Calculated properties

Calculations on delafossite CuAlO2 in R-3m (+1.2% biaxial strain in the (0001) plane) with LDA yield an average volume per atom of 10 Å^3/atom. As measured, unstrained CuAlO2 (R-3m) has a volume of 10.04 Å³/atom (diffraction).
Calculations on MnFeCoNi in Cmmm, No. 65 (at 1.5 GPa) with MACE-MPA-0 (machine-learned potential) (remark: doubtful: it relaxed to a cell whose proportions differ from the given one's by over 8%) yield an average volume per atom of 11 Å^3/atom.
With MACE-MPA-0+D3(BJ) (machine-learned potential), we obtain for scandium niobate in P-4m2, No. 115 (at 12 GPa) an average volume per atom of 10 Å^3/atom.
With GGA-PBEsol, we obtain for Th2AsPTe2 in P-4m2, No. 115 an average volume per atom of 26 Å^3/atom.
With rSCAN, we obtain for Al4P3As in I-42m (-0.5% biaxial strain in the (001) plane) an average volume per atom of 21 Å^3/atom.
Calculations on C15 ZrFe2 in Fd-3m, No. 227 with GGA-PBEsol yield an average volume per atom of 14 Å^3/atom. Experimentally, it has a volume of 14.83 Å³/atom (diffraction).
Calculations on Ag3Sn in P-6m2, No. 187 (at 10 GPa) with WC yield an average volume per atom of 17 Å^3/atom. In the lab, Ag3Sn (Pmmn) at ambient pressure shows a volume of 18.49 Å³/atom (diffraction).
Calculations on MgZnO2 in P3m1, No. 156 (-2.4% biaxial strain in the (0001) plane) with GGA-PBEsol yield an average volume per atom of 12 Å^3/atom.